Calculated properties

1. SiSe2 (I-42d): DFT-HSE06 calculated E_gap 3.27 eV; vs expt.: SiSe2 (phase not stated): band gap = 2.4 eV
2. Pd10Mn9Ge8 (R3, rhombohedral): DFT-r2SCAN calculated E_gap 0.00 eV
3. AlSi12C12NH (P-3m1, trigonal): r2SCAN+rVV10 calculated E_gap 0.66 eV
4. InSiAsO6 (P312): an optimally tuned hybrid with spin-orbit coupling calculated E_gap 5.62 eV
5. In2Se3 (P31m, trigonal): r2SCAN+rVV10 calculated E_gap 0.53 eV; vs expt.: In2Se3 (phase not stated): band gap = 1.3 eV (indirect, bulk)
6. AlPd2Mg (Fm-3m, cubic): DFT-r2SCAN calculated E_gap 0.00 eV
7. Zn7Cu16PbGe7SiS32 (P1, triclinic): r2SCANh calculated E_gap 1.03 eV
8. InNi (Cmcm, orthorhombic): DFT-r2SCAN calculated E_gap 0.00 eV
9. TiHfCa2O6 (P2_1/c, monoclinic): DD-r2SCANH with spin-orbit coupling calculated E_gap 5.31 eV
10. AlZn12Mg3OF31 (P1, triclinic): DFT-HSE06 calculated E_gap 4.82 eV
11. Na3Ag3As2 (R-3m): DFT-HSE06 calculated E_gap 0.80 eV
12. Hg3BF4AsTe (P3m1, trigonal): G0W0 with spin-orbit coupling calculated E_gap 3.51 eV
13. CdCa3O4 (Pm-3m, cubic): G0W0 with spin-orbit coupling calculated E_gap 3.00 eV
14. Ga5Lu3O12 garnet: DFT-HSE06 calculated E_gap 5.19 eV; vs expt.: optical gap = 5.53 eV (295 K, absorption onset)
15. BeCdTe2 (P-42c, tetragonal): DFT-HSE06 calculated E_gap 2.57 eV
16. Y3TlF10 (Fm-3m, cubic): DD-r2SCANH with spin-orbit coupling calculated E_gap 8.73 eV